BiSbTe3 in No. 8 was studied in r²SCAN+D3(BJ), where its mass density equals 6.913 g cm⁻³, its ⟨d_NN⟩ equals 3.035 Å, its unit cell dimension a equals 21.39 Å, its b equals 4.317 Å, its lattice parameter c equals 7.476 Å and its angle β between the conventional lattice vectors a and c equals 96.68 deg.
Within rVV10, 1T-tantalum(IV) telluride in No. 164 is found to have a mass density of 8.494 g cm⁻³, a ⟨d_NN⟩ of 2.841 Å, a unit cell dimension a of 3.762 Å, a lattice parameter c of 6.958 Å and a mean distance between the tellurium site and the 3 closest atoms of 2.841 Å. As measured, TaTe2 (C2/m) has a density of 9.4 g/cm³. As measured, TaTe2 (P-3m1) has a = 3.7 Å (film, 1 layer, RHEED at room temperature).
Pt4SiGe in Imma was studied in PBEsol, where its mass density equals 16.01 g cm⁻³, its ⟨d_NN⟩ equals 2.372 Å, its unit cell dimension a equals 5.380 Å, its b equals 5.387 Å, its lattice parameter c equals 12.61 Å and its mean distance between the Pt site and its first-shell neighbors equals 2.709 Å.
Mg3BAsO3 in P63/mmc was studied in r²SCAN, where its mass density equals 3.175 g cm⁻³, its ⟨d_NN⟩ equals 1.826 Å, its unit cell dimension a equals 4.832 Å, its lattice parameter c equals 10.69 Å and its mean distance between the Mg site and its first-shell neighbors equals 2.236 Å.
NiRh2Ga3 in No. 123 was studied in r²SCAN, where its mass density equals 10.07 g cm⁻³, its ⟨d_NN⟩ equals 2.552 Å, its unit cell dimension a equals 2.996 Å, its lattice parameter c equals 8.705 Å and its mean distance between the nickel site and the 8 closest atoms equals 2.507 Å.
Within r²SCAN, SrNiMn2 in No. 160 (remark: not the ground state) is found to have a mass density of 4.689 g cm⁻³, a ⟨d_NN⟩ of 2.668 Å, a unit cell dimension a of 4.300 Å, a lattice parameter c of 17.00 Å and a mean distance between the manganese site and the 6 closest atoms of 2.586 Å.
Within r²SCAN, Y2ZnIn in Fm-3m (+1% biaxial strain in the (110) plane) is found to have a mass density of 5.928 g cm⁻³, a ⟨d_NN⟩ of 3.175 Å, a shortest Y–X distance (X in the first shell) of 3.174 Å, a longest center-to-vertex distance in the Y coordination polyhedron of 3.214 Å and a (110) out-of-plane strain of -0.576 %.
Within r²SCAN, Cd5Cu in No. 47 is found to have a mass density of 8.802 g cm⁻³, a ⟨d_NN⟩ of 2.874 Å, a unit cell dimension a of 2.998 Å, a b of 3.356 Å, a lattice parameter c of 11.73 Å and a mean distance between the cadmium site and the 12 closest atoms of 3.076 Å.
YRhAl5 in P4/mmm was studied in r²SCAN, where its mass density equals 4.313 g cm⁻³, its ⟨d_NN⟩ equals 2.658 Å, its unit cell dimension a equals 4.268 Å, its lattice parameter c equals 6.905 Å and its mean distance between the rhodium site and the 8 closest atoms equals 2.520 Å.
Within r²SCAN+rVV10, NbSTe in No. 156 is found to have a mass density of 5.921 g cm⁻³, a ⟨d_NN⟩ of 2.584 Å, a unit cell dimension a of 3.530 Å, a lattice parameter c of 13.13 Å and a mean distance between the niobium site and the 3 closest atoms of 2.470 Å.
VSi2 in Fddd was studied in PBEsol, where its mass density equals 4.764 g cm⁻³, its ⟨d_NN⟩ equals 2.454 Å, its unit cell dimension a equals 4.507 Å, its b equals 7.929 Å, its lattice parameter c equals 8.357 Å and its mean distance between the vanadium site and the 10 closest atoms equals 2.564 Å. Experiment gives VSi2 (C40, P6222) a density of 4.62 g/cm³.
Within r²SCAN, In2Ga2SbAs3 in No. 156 is found to have a mass density of 5.470 g cm⁻³, a ⟨d_NN⟩ of 2.534 Å, a unit cell dimension a of 4.236 Å, a lattice parameter c of 13.98 Å and a mean distance between the antimony site and the 4 closest atoms of 2.673 Å.